Simulation summary

When ScAlAs₂ [P-4m2] is calculated with DFT (PBEsol), the electron band mass is 0.46 m_0. When gamma-titanium aluminide [P4/mmm] (+3% biaxial strain in the (001) plane) is calculated with PET-OMAD-S (machine-learned potential), the lowest ω_opt(Γ) (< 0 if imaginary) is 278.8 cm⁻¹. We ran PET-OMat-S (machine-learned potential) on VCd3 [I4/mmm] (remark: doubtful: it relaxed to a cell whose proportions differ from the given one's by over 8%) and found that its stiffness matrix element C44 is 31.02 GPa, its isotropic Poisson ratio (VRH) is 0.373, its longitudinal wave velocity of the polycrystalline aggregate is 3.222 km/s, its isotropic aggregate VS is 1.448 km/s and its Debye temperature from elastic constants is 178.3 K. We ran DFT (PBE) on WMo2 [P-3m1] and found that its density of states N(E) averaged over approximately EF ± 0.2 eV is 0.554 states/eV per atom and its Fermi velocity averaged over the Fermi surface is 7.622 10⁵ m/s. We ran DFT (PBEsol) on MgAl2GeN4 [I-4] (on the lattice of MgGa2GeN4) (remark: doubtful) and found that its hole conductivity effective mass (directional harmonic mean) is 1.608 m_0. We ran DFT (LDA) on alpha-tin [Fd-3m] and found that its density of states N(E) averaged over approximately EF ± 0.4 eV is 0.079 states/eV per atom. We ran PET-MAD-S 1.6+D3(BJ) (machine-learned potential) on AlBN₂ [P-4m2] (+1.5% shear strain between [001] and [100]) and found that its strain-induced change in total energy is 1.303 meV atom⁻¹ and its shear component of the stress tensor is 3.475 GPa. When BPO4 (I-4) is measured, the volume is 10.38 Å³/atom (diffraction). When cristobalite-type boron phosphate [I-4] is calculated with PBE+D3(BJ), the atomic volume is 10.5 Å³/atom.